Computed values

crystal  symmetry  case  experiment  functional  remark  result
NiPtAu8  #83  -  -  PBEsol  -  formation enthalpy 0.04 eV atom⁻¹
SrSc2HfO6  R3  -  -  BLYP  -  calculated direct gap E_g,dir 4.679 eV
MgZn5Se6  #156  -  -  N12  -  average ε_∞ 6.393; mean long-wavelength refractive index 2.528; extraordinary minus ordinary refractive index -0.010
HfOsIrAl  F-43m  -  -  PET-OMAD-S (machine-learned potential)  -  formation enthalpy -0.77 eV atom⁻¹
MgRuPdIn  F-43m  -1.6% biaxial strain in the (111) plane  -  LDA  -  cell volume per atom 14.9 Å^3/atom
CaClI  #12  under an applied pressure of 1 GPa  -  rVV10  -  cell volume per atom 32.4 Å^3/atom
RbTcF6  #225  +3% equibiaxial strain in (110)  -  r2SCAN  doubtful: the average over energy may be far from the value at the Fermi level itself, and can even change the other way  electronic DOS in a window of about ±0.2 eV centered on the Fermi energy 2.081 states/eV per atom
BaMn2SbAs  #107  -  -  HSE06  not the ground state; doubtful: it relaxed to a cell whose proportions differ from the given one's by over 8%; without LO-TO splitting  highest Γ-point phonon frequency 200 cm-1
W3Ru  #225  using the Nb3Ru cell parameters  -  r2SCAN  -  electronic DOS in a window of about ±0.2 eV centered on the Fermi energy 1.131 states/eV per atom; Fermi velocity averaged over the Fermi surface 3.843 10⁵ m/s
CsCl-type cadmium(II) oxide  -  -  -  RPA@r2SCAN  -  E − E_ZB 327.0 meV atom⁻¹
Bi2OS2  P4/nmm  -  band gap = 0.99 eV (tetragonal layered, CeOBiS2 type, powder, diffuse reflectance)  r2SCAN+D3(BJ)+SOC  -  calculated direct gap E_g,dir 0.500 eV
CoNiZn2  #123  -  -  TM  -  cell volume per atom 11.6 Å^3/atom
BiRhI6  #5  under uniaxial strain of -1.5% in the [100] direction  -  r2SCAN+D3(BJ)  without LO-TO splitting  highest Γ-point phonon frequency 200 cm-1
ZrNiGe half-Heusler  -  -  -  DD-RSH-CAM  -  calculated direct gap E_g,dir 0.957 eV
rock salt magnesium selenide  -  -  -  PBEsol  -  highest Γ-point phonon frequency of the simulation cell 329.2 cm-1
Ga4AlAs5  I-4  -  Al0.2Ga0.8As (alloy, F-43m): band gap = 1.7 eV (film, host layers of quantum well solar cell)  HSE06  doubtful: two programs disagree under PBEsol  calculated electronic band gap 1.60 eV